Simulation summary

Q: What does r2SCAN give for TaMo5 (P2/m) (+2% uniaxial strain along [100], other dimensions held) (remark: without LO-TO splitting)?
A: The highest-frequency Γ mode without LO–TO splitting is 270 cm-1.

Task: estimate the MACE-MPA-0 (machine-learned potential) result for cubic Cr4TaTi (#216) (remark: without LO-TO splitting).
Answer: highest-frequency Γ mode without LO–TO splitting 305 cm-1

Task: estimate the HSE06 result for Be3Cu5S6Se2 (P3m1) (remark: without LO-TO splitting).
Answer: highest-frequency Γ mode without LO–TO splitting 565 cm-1

Task: estimate the PET-OMAD-S (machine-learned potential) result for rhombohedral CuPtSrZn (#160) (remark: without LO-TO splitting).
Answer: highest-frequency Γ mode without LO–TO splitting 227 cm-1

Q: What does MACE-MPA-0 (machine-learned potential) give for hexagonal Mo3PtRh2 (#187) (cell parameters taken from Mo3Rh2Ni) (remark: without LO-TO splitting)?
A: The highest-frequency Γ mode without LO–TO splitting is 238 cm-1.

Task: estimate the MACE-MPA-0+D3(BJ) (machine-learned potential) result for rhombohedral Cl3Rb (#166) (remark: without LO-TO splitting).
Answer: highest-frequency Γ mode without LO–TO splitting 270 cm-1

Task: estimate the PET-OMAD-S (machine-learned potential) result for rhombohedral AuSbSn2 (#166) (under biaxial strain of +2% in the (0001) plane) (remark: without LO-TO splitting).
Answer: highest-frequency Γ mode without LO–TO splitting 117 cm-1

Task: estimate the PBEsol result for CaAg2In (Fm-3m) (at 3 GPa) (remark: without LO-TO splitting).
Answer: highest-frequency Γ mode without LO–TO splitting 217 cm-1

Q: What does rVV10 give for PoCl (C2/m) (remark: without LO-TO splitting)?
A: The highest-frequency Γ mode without LO–TO splitting is 214 cm-1.

Task: estimate the HSE06 result for monoclinic Ca2Cu4SeTe3 (#8) (remark: without LO-TO splitting).
Answer: highest-frequency Γ mode without LO–TO splitting 203 cm-1

Q: What does SG4 give for monoclinic AlNaSSe2 (#8) (remark: without LO-TO splitting)?
A: The highest-frequency Γ mode without LO–TO splitting is 431 cm-1.

Q: What does PBEsol give for tetragonal Br5Na2STa (#107) (remark: without LO-TO splitting)?
A: The highest-frequency Γ mode without LO–TO splitting is 468 cm-1.

Q: What does MACE-MPA-0 (machine-learned potential) give for Ge3Si7 (R3m) (+1.5% biaxial strain in the (0001) plane) (remark: without LO-TO splitting)?
A: The highest-frequency Γ mode without LO–TO splitting is 409 cm-1.
In experiments on Ge3Si7 (alloy, Fd-3m), the highest zone-centre phonon is 499 cm⁻¹ (film, Raman).

Q: What does PET-MAD-S 1.6 (machine-learned potential) give for orthorhombic Pb2Y (#63) (under biaxial strain of +0.75% in the (100) plane) (remark: without LO-TO splitting)?
A: The highest-frequency Γ mode without LO–TO splitting is 142 cm-1.

Task: estimate the r2SCAN result for hexagonal SZn (#186) ((0001) plane strained biaxially by +3%, remaining dimensions unchanged) (remark: without LO-TO splitting).
Answer: highest-frequency Γ mode without LO–TO splitting 325 cm-1
Experiment gives unstrained SZn (F-43m) a highest zone-centre phonon of 277 cm⁻¹ (Raman scattering at room temperature).

Q: What does r2SCAN give for BeO (P42/mnm) (+3% biaxial strain in the (110) plane) (remark: without LO-TO splitting)?
A: The highest-frequency Γ mode without LO–TO splitting is 954 cm-1.
As measured, unstrained BeO (bromellite, P63mc) has a highest zone-centre phonon of 1097 cm⁻¹ (Raman).

Q: What does PBEsol give for monoclinic Ag2La2O5 (#12) (remark: without LO-TO splitting)?
A: The highest-frequency Γ mode without LO–TO splitting is 566 cm-1.

Q: What does PET-OMAD-S (machine-learned potential) give for rhombohedral Hg3PbTe5Zn (#160) (remark: without LO-TO splitting)?
A: The highest-frequency Γ mode without LO–TO splitting is 174 cm-1.

Q: What does PBEsol give for D03 AlFe3 ((001) plane strained biaxially by +2%, remaining dimensions unchanged) (remark: without LO-TO splitting)?
A: The highest-frequency Γ mode without LO–TO splitting is 348 cm-1.

Q: What does r2SCAN give for tetragonal As4GeHg2Si (#121) (cell parameters taken from Cd2GeSiAs4) (remark: without LO-TO splitting)?
A: The highest-frequency Γ mode without LO–TO splitting is 374 cm-1.

Q: What does BEEF-vdW give for cubic CoGaRuTi (#216) (P = 4 GPa) (remark: without LO-TO splitting)?
A: The highest-frequency Γ mode without LO–TO splitting is 259 cm-1.

Task: estimate the r²SCAN+D3(BJ) result for 3R-MoSe2 (#160) (ε = +1.5% along [11-20], all other strain components zero) (remark: without LO-TO splitting).
Answer: highest-frequency Γ mode without LO–TO splitting 351 cm-1
Experimentally, MoSe2 (2H, P63/mmc) has a highest zone-centre phonon of 353 cm⁻¹ (few layers, film, 2 layers, 300 K, confocal Raman).

Q: What does PET-MAD-S 1.6 (machine-learned potential) give for tetragonal Cd2CuGaS4 (#82) (remark: without LO-TO splitting)?
A: The highest-frequency Γ mode without LO–TO splitting is 333 cm-1.

Task: estimate the r2SCAN result for TiCuZnIn (Pmmm) (remark: without LO-TO splitting).
Answer: highest-frequency Γ mode without LO–TO splitting 274 cm-1

Task: estimate the PBEsol result for hexagonal B4HfTi (#191) (remark: without LO-TO splitting).
Answer: highest-frequency Γ mode without LO–TO splitting 867 cm-1

Q: What does PET-OMat-S (machine-learned potential) give for hexagonal CaIrP (#187) (remark: without LO-TO splitting)?
A: The highest-frequency Γ mode without LO–TO splitting is 382 cm-1.

Task: estimate the MACE-MPA-0 (machine-learned potential) result for cubic Co2InTi (#225) (remark: without LO-TO splitting).
Answer: highest-frequency Γ mode without LO–TO splitting 217 cm-1

Q: What does PBEsol give for HgAs2S4 (C2/m) (remark: without LO-TO splitting)?
A: The highest-frequency Γ mode without LO–TO splitting is 370 cm-1.

Task: estimate the PBEsol result for tetragonal InMgPt2 (#139) (under biaxial strain of -3% in the (001) plane) (remark: without LO-TO splitting).
Answer: highest-frequency Γ mode without LO–TO splitting 310 cm-1

Task: estimate the PBEsol result for rhombohedral BeCdSe4Zn2 (#160) (cell parameters taken from BeCdZn2S4) (remark: without LO-TO splitting).
Answer: highest-frequency Γ mode without LO–TO splitting 598 cm-1

Q: What does PBEsol give for orthorhombic Ga2Ru (#70) (under biaxial strain of +1% in the (100) plane) (remark: without LO-TO splitting)?
A: The highest-frequency Γ mode without LO–TO splitting is 283 cm-1.

Q: What does MACE-MPA-0 (machine-learned potential) give for trigonal CdMg2O6Zn3 (#156) (remark: without LO-TO splitting)?
A: The highest-frequency Γ mode without LO–TO splitting is 530 cm-1.